{"compound": "Nb2CN", "space_group": "Imm2", "system": "(100) surface, 6.0 Å film", "method": "r2SCAN", "work function [eV]": 4.0}
{"compound": "BN", "space_group": "P-6m2, no. 187", "system": "neutral B self-interstitial (B(i)), 36-atom simulation cell, -3% equibiaxial strain parallel to (0001)", "method": "HSE06@PBE", "remark": "doubtful", "theoretical maximum gap around the Fermi energy [eV]": 1.895, "measured": "undoped BN (P-6m2): optical gap 6.04 eV (deep-UV cryogenic micro-photoluminescence of the exciton)"}
{"compound": "InAl3N4", "space_group": "Pm-3m, no. 221", "system": "neutral vacancy on the N sublattice (V(N)) (next to 6 Al), 32-atom simulation cell", "method": "revPBE+D3(BJ)", "remark": "doubtful: the moment doesn't fit the electron count, so bands are partly filled on this k-mesh", "total spin moment ms of the cell [μ_B]": 0.750, "largest local magnetic moment (spin contribution) [μ_B]": 0.105}
{"compound": "wurtzite ZnS (10-10)", "space_group": "P63mc, no. 186", "system": "film thickness 13.1 Å", "method": "LDA", "remark": "doubtful: it includes the strain energy of another functional's geometry", "surface energy σ [J/m^2]": 0.6}